Calculated properties

Q: What does DFT-r2SCAN give for Cr3AsS7 (space group R3, no. 146)?
A: The calculated bandgap is 1.07 eV.

Q: What does GW (G₀W₀@r2SCAN) give for HfIn2Cl6 (space group Fm-3m, no. 225) (start: r²SCAN)?
A: The calculated bandgap is 5.46 eV.

In experiments on Lu2Si2O7 (C2/m), the optical gap is 7.15 eV (10 K, exciton peak in synchrotron VUV luminescence excitation).
Q: What does DFT-HSE06 give for Lu2Si2O7 (space group C2/m)?
A: The calculated bandgap is 6.49 eV.

Measurements on SnInCuS4 (alloy, Fd-3m) find a band gap of 1.52 eV (UV-vis-NIR spectroscopy).
Task: estimate the DFT-r2SCAN result for SnInCuS4 thiospinel (space group Imma, no. 74).
Answer: calculated bandgap 0.69 eV

In experiments on Tm2O3 (Ia-3), the band gap is 5.4 eV.
Q: What does DFT-HSE06 give for Tm2O3 (space group P-3m1, no. 164) (remark: 4f levels left out)?
A: The calculated bandgap is 6.08 eV.

Q: What does r2SCAN+U give for FeSr4O5 (space group Immm, no. 71)?
A: The calculated bandgap is 1.50 eV.

Q: What does DFT-HSE06 give for ZnBe5N4 (space group P63mc)?
A: The calculated bandgap is 3.59 eV.

Task: estimate the DFT-r2SCAN result for RuCuO3 (space group Im-3, no. 204).
Answer: calculated bandgap 0.00 eV